Computed values

Task: estimate the HSE06 result for NaAgCdSiTe4 (I-4).
Answer: mass per unit volume 4.852 g/cm^3, mean nearest-neighbour distance 2.667 angstrom, a 6.831 angstrom, c-axis lattice parameter 11.47 angstrom and average distance from the Cd site to its 4 nearest neighbors 2.853 angstrom

Task: estimate the rVV10 result for Na2TiTeO6 (R3).
Answer: calculated VBM–CBM gap 2.72 eV

Q: What does PBEsol give for ZnSiAs2 (R3m) (at 6 GPa)?
A: The average volume per atom is 20.0 A^3/atom.

Task: estimate the HSE06 result for Zn2Ga2O5 (R3m) (+3% biaxial strain in the (10-10) plane, other dimensions held) (remark: doubtful: two programs disagree under PBEsol).
Answer: strain-induced change in total energy 22.63 meV per atom

Q: What does PBEsol give for AlGaN2 (P-4m2) (3 + 3 superlattice)?
A: The average volume per atom is 10.9 A^3/atom.

Q: What does LDA give for HfSH2 (R3m) (remark: doubtful: the gap is so narrow that the bands may be crossed or inverted)?
A: The calculated VBM–CBM gap is 0.05 eV.

Task: estimate the HSE06 result for Zr2CoNi (P21/m) (at 4 GPa).
Answer: average volume per atom 15.7 A^3/atom

Task: estimate the HSE06 result for Mg2PN3 (Cmc21) (-2% biaxial strain in the (100) plane).
Answer: calculated minimum direct band gap 5.860 eV

Task: estimate the r²SCAN result for Sr2ScAgO4 (P4/mmm).
Answer: heat of formation -2.72 eV/atom

Task: estimate the PBEsol result for Al2InGaAsSb3 (Amm2).
Answer: heat of formation -0.11 eV/atom

Q: What does r²SCAN give for Mg2HfO4 (C2/m)?
A: The average volume per atom is 12.6 A^3/atom.

Task: estimate the PET-OMAD-S (machine-learned potential) result for InGa3P2Sb2 (R3m) (+3% shear strain between [11-20] and [1-100]) (remark: without LO-TO splitting).
Answer: ω_max(Γ) 344 cm-1

Q: What does HSE06+D3(BJ) give for ZrHf2S2Se4 (P3m1)?
A: The lowest q = 0 optical phonon frequency ν_opt (minus sign if imaginary) is 23.41 cm-1.

Q: What does AM05 give for Hf2AgGa (Fm-3m) (remark: without LO-TO splitting)?
A: The ω_max(Γ) is 171 cm-1.

Task: estimate the HSE06+D3 result for CdI2-type SiS2 (-0.5% uniaxial strain along [11-20]).
Answer: average volume per atom 18.2 A^3/atom
As measured, unstrained SiS2 (I-42d) has a volume of 21.34 Å³/atom (diffraction).

Q: What does r²SCAN+SOC give for Y2LaGaN (P4/mmm)?
A: The D(E) averaged from about 0.2 eV below to about 0.2 eV above E_F is 0.388 states/eV per atom.

Task: estimate the optB86b-vdW result for Y3AlO (Pm-3m).
Answer: heat of formation -1.51 eV/atom

Q: What does PET-OMat-S (machine-learned potential) give for LaPtSi (I41md) (-1.5% biaxial strain in the (001) plane, other dimensions held) (remark: without LO-TO splitting)?
A: The ω_max(Γ) is 334 cm-1.

Task: estimate the CHGNet 0.3.0 (machine-learned potential) result for BaSrCa2O2Te2 (P3m1) (+2.4% biaxial strain in the (0001) plane).
Answer: strain-induced change in total energy 5.151 meV per atom and mean in-plane stress σ_∥ (positive = tensile) 1.101 GPa

Q: What does HSE06 give for Au2ZnSiTe4 (I-4)?
A: The calculated minimum direct band gap is 0.648 eV and the direction-averaged hole mass m_h (harmonic mean) is 0.140 m0.

Task: estimate the HSE06 result for In4NAs3 (Pmm2).
Answer: average volume per atom 24.6 A^3/atom

Q: What does r²SCAN give for Sc2In3Ga3N8 (P3m1)?
A: The direction-averaged hole mass m_h (harmonic mean) is 0.475 m0.

Task: estimate the HSE06+D3(BJ) result for MoVS2Se2 (P3m1) (at 2 GPa).
Answer: average volume per atom 17.0 A^3/atom

Task: estimate the PBEsol result for Mg2PdH4 (I4/mmm).
Answer: B_0 78 GPa